DFT results

Q: What does PBEsol give for a 2D slab of InGa5Te5Se (+1.5% biaxial strain in its plane)?
A: The total energy per atom referenced to zero strain is 2.982 meV/atom and the mean normal membrane stress (tension positive) is 0.771 N/m.

Task: estimate the PBEsol result for NaMo6Se8 [R-3].
Answer: lattice parameter a 9.474 Å, unit-cell parameter c 11.72 Å, mass density 6.728 g/cm3, mean nearest-neighbour (NN) spacing 2.536 Å, min. Se–1NN distance 2.506 Å and longest center-to-vertex distance in the Se coordination polyhedron 2.747 Å
When it is measured, a = 9.572, c = 11.716 Å (300 K, diffraction).

Q: What does PBEsol give for hexagonal Sc2In [P63/mmc, no. 194] (-2.4% biaxial strain in the (10-10) plane)?
A: The electronic density of states near the Fermi level (within about 0.2 eV) is 1.341 states/eV per atom, the total energy per atom referenced to zero strain is 11.21 meV/atom and the half-trace of the in-plane stress tensor (compression negative) is -3.477 GPa.

Q: What does PBE give for rhombohedral YSc2In2N5 [R-3m, no. 166] (-1.5% biaxial strain in the (0001) plane, other dimensions held)?
A: The mean nearest-neighbour (NN) spacing is 2.300 Å, the min. N–1NN distance is 2.258 Å and the longest center-to-vertex distance in the N coordination polyhedron is 2.348 Å.

Task: estimate the PET-OMat-S (machine-learned potential) result for orthorhombic CoWP [Pnma, no. 62] (+1% uniaxial strain along [010]).
Answer: total energy per atom referenced to zero strain 0.778 meV/atom and axial stress under uniaxial loading (tensile positive) 2.044 GPa

Q: What does PBE give for trigonal Sn3Ge4Si5 [P3m1, no. 156] (-1% biaxial strain in the (0001) plane)?
A: The theoretical bandgap energy is 0.0 eV.

Task: estimate the r²SCAN+D3(BJ)-ATM result for CuScPCl [R3m] (on the lattice of CuScAsCl).
Answer: theoretical bandgap energy 0.0 eV

Q: What does r2SCAN give for tetragonal Ba6SnSiO10 [I-42m, no. 121]?
A: The theoretical smallest valence-to-conduction band gap at the same k-point is 2.282 eV.

Task: estimate the PBEsol result for L12 Pt3In [Pm-3m].
Answer: electronic density of states near the Fermi level (within about 0.2 eV) 0.734 states/eV per atom and Fermi velocity averaged over the Fermi surface 3.996 10⁵ m/s

Task: estimate the PBE result for antiperovskite Ca3NBi.
Answer: theoretical bandgap energy 0.4 eV

Q: What does PET-OMat-S (machine-learned potential) give for SnCN2H5Br3 [Amm2] (remark: doubtful: it relaxed to a cell whose proportions differ from the given one's by over 8%)?
A: The formation energy per atom is -0.5 eV/atom.

Task: estimate the r2SCAN result for hexagonal ordered W0.75Mo0.25S2 [P-6m2, no. 187] (remark: doubtful: it includes the strain energy of another functional's geometry).
Answer: formation energy per atom -0.9 eV/atom

Q: What does LDA give for full-Heusler TiNi2In?
A: The mean atomic volume is 13 Å³ per atom.

Task: estimate the PBE result for hexagonal ordered Sn0.5Si0.5C [P63mc, no. 186] (+4.5% shear strain between [1-100] and [0001]).
Answer: directionally averaged hole effective mass (harmonic mean) 0.471 m_e, total energy per atom referenced to zero strain 7.782 meV/atom and shearing stress (τ) 4.123 GPa

Q: What does PBE+D3 give for trigonal BiI3 (bismuth iodide) [P-31m, no. 162]?
A: The mean atomic volume is 45 Å³ per atom.
Measurements on BiI3 (R-3) find a volume of 42.23 Å³/atom (diffraction).

Q: What does PBE+D3(BJ) give for tetragonal VWN2Se2 [P4/mmm, no. 123] (+1.5% biaxial strain in the (001) plane)?
A: The mean atomic volume is 14 Å³ per atom.

Task: estimate the AM05 result for monoclinic Ti3NiSi4 [Pm, no. 6] (+0.75% biaxial strain in the (001) plane).
Answer: electronic density of states near the Fermi level (within about 0.2 eV) 0.490 states/eV per atom

Q: What does PET-OMAD-S (machine-learned potential) give for cubic Sr4Bi3 [I-43d, no. 220]?
A: The mean atomic volume is 36 Å³ per atom.
When Sr4Bi3 (I-43d) is measured, the volume is 36.81 Å³/atom (diffraction).

Q: What does LDA give for monoclinic TiPtNi2Si4 [Pm, no. 6] (at 15 GPa)?
A: The mean atomic volume is 12 Å³ per atom.

Task: estimate the PBEsol result for orthorhombic AgSbF4 [Cmmm, no. 65].
Answer: formation energy per atom -1.8 eV/atom

Q: What does PBE give for a 2D slab of Sb2TaNbS8 (-1% biaxial strain in its plane) (remark: doubtful)?
A: The vacuum work function is 5.6 eV.

Task: estimate the MACE-MPA-0 (machine-learned potential) result for orthorhombic Pb3HfNb2O9 [Cmmm, no. 65] (-2% biaxial strain in the (001) plane).
Answer: mean atomic volume 14 Å³ per atom

Q: What does r²SCAN+D3(BJ) give for orthorhombic MgSnO2 [Imma, no. 74] (remark: doubtful)?
A: The conduction-band effective mass is 0.79 m_e.

Q: What does r²SCAN+rVV10 give for orthorhombic PbSnSSe [Amm2, no. 38] (-3% uniaxial strain along [100], other dimensions held)?
A: The conduction-band effective mass is 0.20 m_e.